First-principles data

- tetragonal Cs5AuO2Se [P4/mmm]: PBEsol B0 22 GPa
- monoclinic Al2Sn2O7 [C2/c]: SevenNet-l3i5 (machine-learned potential) E_form -2.15 eV atom⁻¹
- trigonal Hf2Pt3Si4 [P-3m1]: AM05 volume per atom 17.8 Å3/atom
- trigonal Hf6PtSn [P-3], +3% equibiaxial strain in (0001): r2SCAN a 7.951 Å, c-axis length 9.268 Å, density 13.60 g/cm^3, average nearest-neighbor distance ⟨dNN⟩ 2.818 Å, shortest Hf–neighbor distance in the first coordination shell 2.744 Å, longest Hf–X distance (X = first-shell neighbor) 3.558 Å
- C22H10Cl4N2 [P-1], at 3 GPa: r2SCAN+D3(BJ) effective mass of electrons 1.31 mₑ
- Hf4NbS8Te2 [P3m1]: r2SCAN+rVV10 (remark: without LO-TO splitting) highest Γ-point phonon frequency 334 cm^-1
- orthorhombic VMo4Sn [Cmmm], pressurized to 6 GPa: rev-vdW-DF2 calculated Eg 0.00 eV
- L10 iron platinum [P4/mmm]: HSE06 electronic density of states near the Fermi level (within about 0.2 eV) 0.355 states/eV per atom, spin polarisation near the Fermi level -43.03 %, maximum spin magnetic moment on a single atom 3.372 μ_B; vs measured: ordered moment = 2.8 μB (for Fe, by neutron diffraction, on a bulk sample)
- monoclinic Sr2AgAl [P21/m]: PBEsol B0 30 GPa
- triclinic C9H7N3OS [P-1]: PBEsol+D3 (remark: doubtful) effective mass of electrons 5.13 mₑ
- Co2PdFe4 [I4mm], +1.6% biaxial strain in the (110) plane: PBEsol electronic density of states near the Fermi level (within about 0.2 eV) 0.710 states/eV per atom, spin polarisation near the Fermi level -36.53 %, maximum spin magnetic moment on a single atom 2.821 μ_B, energy relative to the unstrained structure 6.048 meV per atom, average in-plane stress (σxx + σyy)/2 (tensile > 0) 5.130 GPa
- monoclinic Cs4CdZnGe2 [C2/m], -3% equibiaxial strain in (001): r2SCAN effective mass of electrons 0.53 mₑ
- rhombohedral CaYSe2 [R-3m], +1.5% equibiaxial strain in (0001): PBEsol reflectivity R(λ = 589 nm) 7.703 %, refractive index at a wavelength of 589 nm 1.577, k at 589 nm 0.440, refractive index at a wavelength of 193 nm 2.080, k at 193 nm 2.041
- rhombohedral SiCl3 [R-3], pressurized to 1.5 GPa: HSE06+D3 a 6.044 Å, c-axis length 20.19 Å, density 2.096 g/cm^3, average nearest-neighbor distance ⟨dNN⟩ 2.021 Å, shortest Cl–neighbor distance in the first coordination shell 2.021 Å, longest Cl–X distance (X = first-shell neighbor) 2.021 Å
- orthorhombic Co5Pt6 [Immm]: r2SCAN+rVV10 E_form -0.04 eV atom⁻¹
- rhombohedral Ca4Se3 [R-3m]: PBEsol B0 40 GPa